Simulation summary

## Sr2Au3AlPb4 (space group P-4m2)
GGA-PBEsol results
volume: 26.6 Å³ per atom

## ordered CoGa0.2Al0.8 (space group P4/mmm, tetragonal)
SOGGA results
volume: 11.2 Å³ per atom

## CsCoC4O4 (space group I-4, tetragonal)
GGA-PBEsol results
volume: 18.8 Å³ per atom

## ferroelectric orthorhombic zirconium(IV) oxide, -1.5% isotropic strain within the (010) plane
rigid-ion Morse (force field) results
volume: 11.2 Å³ per atom
experimental value: unstrained ZrO2 (Pca21): volume 11.28 Å³/atom (diffraction)

## CaIr2Sn7 (space group I4/mmm)
r2SCAN+rVV10 results
volume: 23.1 Å³ per atom

## Pd2HfGe2 (space group I4/mmm, tetragonal)
GGA-PBEsol results
volume: 16.5 Å³ per atom

## Mn2Pd3Ag4Au2 (space group C2/m, monoclinic), ferromagnetic (001) planes stacked antiferromagnetically
HSE06 hybrid DFT results
volume: 16.6 Å³ per atom

## C8H7BrO2 (space group P-1, triclinic), under 6 GPa
HSE06+D3(BJ) results
volume: 8.3 Å³ per atom
experimental value: C8H7BrO2 (P-1) at ambient pressure: volume 10.70 Å³/atom (173 K, diffraction)

## Hg5CrNi2O8 (space group P4/mmm, tetragonal)
SevenNet-0 (machine-learned potential) results
volume: 13.7 Å³ per atom

## CaInI3 (space group R3m, rhombohedral)
rVV10 results
volume: 46.3 Å³ per atom

## Na4C4P3N (space group Pmm2, orthorhombic)
MACE-MPA-0 (machine-learned potential) results
remark: doubtful: it relaxed to a cell whose proportions differ from the given one's by over 8%
volume: 20.1 Å³ per atom

## FeCu7 (space group Fm-3m, cubic)
MACE-MPA-0 (machine-learned potential) results
remark: not the ground state
volume: 12.1 Å³ per atom